Simulation summary

Q: What does DFT (r2SCAN) give for the iridium sulfide IrS2 (C2/m, monoclinic)?
A: The magnetic moment per atom is 0.00 μB/atom.

Q: What does DFT (PBE) give for KNaSr2Bi2 (I-42d)?
A: The computed band gap is 0.78 eV.

Q: What does DFT (r2SCAN) give for RbLiHfF6 (Cmcm)?
A: The ΔEf is -3.64 eV atom⁻¹.

Q: What does r²SCAN+rVV10 give for BaBr4F4Pb3 (P4mm, tetragonal)?
A: The ΔEf is -2.27 eV atom⁻¹.

Task: estimate the DFT (r2SCAN) result for intermetallic CoRhPdZn (F-43m, cubic).
Answer: theoretical density 10.29 g/cc, E_hull (compound itself excluded from the hull) 94 meV per atom, cohesive energy (E_coh) 4.15 eV atom⁻¹ and DOS at the Fermi level 0.60 per eV per atom

Task: estimate the HSE06+D3 result for OSeSiSrTe (P2_12_12_1, orthorhombic).
Answer: computed band gap 2.98 eV

Q: What does DFT (r2SCAN) give for intermetallic Ti2Tc (P4/mmm, tetragonal)?
A: The theoretical density is 6.85 g/cc, the E_hull (compound itself excluded from the hull) is 43 meV per atom, the cohesive energy (E_coh) is 5.57 eV atom⁻¹ and the DOS at the Fermi level is 1.07 per eV per atom.

Task: estimate the r²SCAN+U result for the iron niobium bromide FeNbBr6 (P1, triclinic).
Answer: ΔEf -0.96 eV atom⁻¹

Task: estimate the DFT (r2SCAN) result for the manganese rhodium palladium antimonide MnRhPdSb (F-43m, cubic).
Answer: atomic volume 16.0 A^3/atom

Q: What does DFT (PBE) give for B2 PdSc?
A: The magnetic moment per atom is 0.00 μB/atom.

Q: What does DFT (r2SCAN) give for Sr2FeRuO6 (I4/m)?
A: The atomic volume is 12.0 A^3/atom.

Task: estimate the DFT (r2SCAN) result for NaHClF (Ima2).
Answer: atomic volume 15.8 A^3/atom

Task: estimate the DFT (PBE) result for the cesium potassium iron oxide Cs2K4Fe2O5 (C2/m, monoclinic).
Answer: theoretical density 3.58 g/cc, E_hull (compound itself excluded from the hull) -14 meV per atom and cohesive energy (E_coh) 3.58 eV atom⁻¹

Q: What does DFT (r2SCAN) give for CMgO3 (P2_13, cubic)?
A: The atomic volume is 9.6 A^3/atom.
When CMgO3 (R-3c) is measured, the volume is 9.31 Å³/atom (297 K, diffraction).

Task: estimate the DFT (PBEsol) result for cubic perovskite CsYbF3 (Pm-3m).
Answer: Hubbard-I f-to-conduction-band excitation energy 3.2 eV

Q: What does r²SCAN+D4 give for HHfNO (P-42_1m, tetragonal)?
A: The atomic volume is 8.8 A^3/atom.

Task: estimate the hybrid DFT (HSE06) result for the radium actinium tantalum oxide Ra2AcTaO6 (C2/m, monoclinic).
Answer: computed minimum vertical gap between the valence and conduction bands 5.12 eV

Q: What does hybrid DFT (HSE06) give for the rubidium tin arsenide RbSnAs (P6_3mc, hexagonal)?
A: The computed band gap is 0.69 eV.

Q: What does DFT (r2SCAN) give for the lithium cadmium silicide Li2CdSi (P6_3/mmc, hexagonal)?
A: The theoretical density is 3.60 g/cc, the E_hull (compound itself excluded from the hull) is -9 meV per atom, the cohesive energy (E_coh) is 2.47 eV atom⁻¹ and the DOS at the Fermi level is 0.08 per eV per atom.

Q: What does DFT (PBE) give for the thallium tin fluoride Tl3SnF5 (I4cm, tetragonal)?
A: The ΔEf is -1.89 eV atom⁻¹.

Task: estimate the DFT (r2SCAN) result for trigonal Mg3Sb2.
Answer: theoretical density 4.01 g/cc, E_hull (compound itself excluded from the hull) 21 meV per atom and cohesive energy (E_coh) 2.54 eV atom⁻¹
In the lab, Mg3Sb2 (P-3m1) shows a density of 3.99 g/cm³.

Task: estimate the DFT (PBEsol) result for the tungsten molybdenum technetium nitride W2Mo2TcN3 (P3m1, trigonal).
Answer: theoretical density 12.93 g/cc and DOS at the Fermi level 0.39 per eV per atom

Task: estimate the r²SCAN+rVV10 result for the potassium tungsten molybdenum telluride K2W3Mo3Te6 (Pm, monoclinic) (spin-unpolarized).
Answer: computed band gap 0.00 eV

Task: estimate the hybrid DFT (HSE06) result for the potassium copper zinc telluride KCuZnTe2 (I-4m2, tetragonal).
Answer: computed band gap 1.96 eV